Computed values

HSE06 run on NaLi2Sb (space group Fm-3m, no. 225) finished: calculated direct gap Eg^dir = 2.40 eV, calculated fundamental gap including spin–orbit effects = 1.01 eV, calculated direct band gap with SOC = 2.18 eV
HSE06 run on C8H9N3O2 (space group P-1, no. 2) finished: calculated direct gap Eg^dir = 4.40 eV, calculated fundamental gap including spin–orbit effects = 4.27 eV
HSE06 run on Er3Cu3Sb4 (space group I-43d, no. 220) (remark: 4f levels left out) finished: calculated direct gap Eg^dir = 0.73 eV, calculated fundamental gap including spin–orbit effects = 0.55 eV, calculated direct band gap with SOC = 0.65 eV
HSE06 run on CsNaCoCl4 (space group P2_1/m, no. 11) finished: calculated direct gap Eg^dir = 4.71 eV
r2SCAN+rVV10 run on Ba2UTe4 (space group Pbam, no. 55) finished: calculated direct gap Eg^dir = 0.76 eV, calculated fundamental gap including spin–orbit effects = 0.37 eV
HSE06 run on C18H20MnN4O6S2 (space group P-1, no. 2) finished: calculated direct gap Eg^dir = 2.28 eV
HSE06 run on (H5O2)2(SeO4) (space group P-42_1c, no. 114) finished: calculated direct gap Eg^dir = 6.50 eV, calculated fundamental gap including spin–orbit effects = 6.50 eV
r2SCAN+U run on potassium barium hexanitrocuprate(II) (space group Fmmm, no. 69) finished: calculated direct gap Eg^dir = 1.07 eV
HSE06 run on Cs4PtP2 (space group R-3m, no. 166) finished: calculated direct gap Eg^dir = 1.10 eV
HSE06 run on hexagonal LaBr3 (space group P63/m) finished: calculated direct gap Eg^dir = 4.64 eV, calculated fundamental gap including spin–orbit effects = 4.44 eV, calculated direct band gap with SOC = 4.44 eV; vs experimental value: band gap = 5.9 eV
HSE06 run on CuSe2Br (space group P2_1/c, no. 14) finished: calculated direct gap Eg^dir = 1.69 eV, calculated fundamental gap including spin–orbit effects = 1.61 eV
HSE06 run on Ba6Mn5O16 (space group Cmce, no. 64) finished: calculated direct gap Eg^dir = 3.71 eV